Calculated properties

formula  space group  system  functional  remark  result  experiment
rhombohedral RbPrSe<sub>2</sub>  R-3m  +2.4% biaxial strain in the (10-10) plane, other dimensions held  GGA-PBEsol  -  mean distance to the nearest neighbour 3.084 Å; shortest distance from Rb to its first shell of neighbours 3.479 Å; longest distance from Rb to its first shell of neighbours 3.522 Å  -
iridium  -  -  LDA  -  elastic constant C44 303.9 GPa; Poisson's ratio (Hill average) 0.242; longitudinal speed of sound in a polycrystal 5.720 km/s; transverse speed of sound in a polycrystal 3.338 km/s; elastic Debye temperature 459.4 K  C44 = 270 GPa (0 K), Poisson's ratio = 0.262 (A1 (fcc)), longitudinal speed of sound = 5.416 km/s (cubic, 0 K), transverse speed of sound = 3042 m/s (polycrystal, 293 K), Debye temperature = 420 K (cubic)
orthorhombic Ba<sub>2</sub>Bi<sub>2</sub>O<sub>5</sub>  Ima2  -4.5% biaxial strain in the (001) plane  TASK  -  calculated smallest direct gap 2.511 eV  -
orthorhombic Nb<sub>2</sub>CoIr  Pmn2<sub>1</sub>  -4.5% biaxial strain in the (010) plane  GGA-PBEsol  -  density of states within about 0.2 eV of the Fermi level 0.726 states/eV per atom; energy relative to the unstrained cell 13.88 meV/atom; mean in-plane stress, positive in tension -2.093 GPa  -
PtIrCu2Al2  Fmm2  -  PET-OMat-S (machine-learned potential)  -  volume 14.8 Å³/atom  -
W2Ta3Ni  P4/mmm  -  rev-vdW-DF2  -  calculated band gap 0.00 eV  -
TiCo2Al5  I4/mmm  -  r2SCAN+rVV10  -  calculated band gap 0.00 eV  -
ScAuSn  Pnma  -  PET-MAD-S 1.6 (machine-learned potential)  -  shear modulus (Hill average) 25.46 GPa; Young's modulus (Hill average) 69.92 GPa; energy relative to the P-62m structure -6.09 meV/atom; Poisson's ratio (Hill average) 0.373; longitudinal speed of sound in a polycrystal 3.658 km/s; transverse speed of sound in a polycrystal 1.645 km/s  -
In3Y4BN8  P3m1  -  r²SCAN  -  density 5.347 g/cm³; mean distance to the nearest neighbour 2.096 Å; lattice constant a 3.656 Å; lattice constant c 22.08 Å; mean distance from the In site to its first shell of neighbours 2.197 Å  -
orthorhombic Pt<sub>6</sub>Ag<sub>2</sub>Zn  Fmmm  +2.4% biaxial strain in the (001) plane  HISS  -  density of states within about 0.2 eV of the Fermi level 0.470 states/eV per atom; energy relative to the unstrained cell 13.54 meV/atom; mean in-plane stress, positive in tension 5.477 GPa  -
monoclinic La<sub>2</sub>CoRu<sub>2</sub>Ni  C2/m  on the lattice of La2IrRu2Ni  r²SCAN  -  mean distance to the nearest neighbour 2.754 Å; mean distance from the Co site to its 12 nearest neighbours 2.925 Å  -
tetragonal Ag<sub>2</sub>CuNTe<sub>4</sub>  I-4  -  r²SCAN  -  density 6.581 g/cm³; mean distance to the nearest neighbour 2.414 Å; lattice constant a 6.323 Å; lattice constant c 10.14 Å; mean distance from the N site to its 4 nearest neighbours 2.239 Å  -
monoclinic C<sub>6</sub>H<sub>6</sub>O<sub>4</sub>  P2<sub>1</sub>  -  LDA  doubtful: it includes the strain energy of another functional's geometry  formation energy -0.55 eV/atom  -
rhombohedral Sr<sub>2</sub>TeI<sub>2</sub>  R-3m  -  PBEsol+D3(BJ)  -  static dielectric constant 7.4  -
cubic phosphorus  Pa-3  at 3 GPa  HSE06+D3(BJ)  -  volume 13.1 Å³/atom  P (Cmce) at ambient pressure: volume = 19.03 Å³/atom (293 K, diffraction)
beta-tin silicon  -  -  OFR2  -  density of states within about 0.4 eV of the Fermi level 0.352 states/eV per atom; energy relative to the P6/mmm structure -6.24 meV/atom  -
tetragonal MgSnO<sub>2</sub>  I4mm  -  HSE06+D3(BJ)  -  volume 16.3 Å³/atom  -
CrCo2  Cmcm  -1% biaxial strain in the (001) plane  r2SCAN-L  -  density of states within about 0.2 eV of the Fermi level 1.135 states/eV per atom  -
tetragonal lithium aluminum selenide  I-42d  -  GGA-PBEsol  -  electron effective mass 0.40 m_e  -
monoclinic C<sub>18</sub>H<sub>14</sub>N<sub>2</sub>S<sub>4</sub>  P2<sub>1</sub>/c  -1% biaxial strain in the (100) plane  rVV10  -  calculated smallest direct gap 2.275 eV  -
ZrTi5AlAs2  Amm2  on the lattice of Hf5ZrAlAs2  OFR2  -  density of states within about 0.2 eV of the Fermi level 0.518 states/eV per atom  -
tetragonal Co<sub>2</sub>PtAl<sub>3</sub>  P4/mmm  -  SevenNet-l3i5 (machine-learned potential)  -  elastic constant C44 74.37 GPa; Poisson's ratio (Hill average) 0.370; longitudinal speed of sound in a polycrystal 5.446 km/s; transverse speed of sound in a polycrystal 2.471 km/s; elastic Debye temperature 356.9 K  -
cubic Sr<sub>2</sub>HfFeO<sub>6</sub>  Fm-3m  -  rMS-RPBEl  -  density of states within about 0.2 eV of the Fermi level 0.398 states/eV per atom; spin polarisation near the Fermi level -100 %; largest spin moment on one atom 1.655 μB  -
monoclinic aluminum chloride  P2<sub>1</sub>/c  at 8 GPa  DD-r2SCANH  -  calculated band gap 6.64 eV  -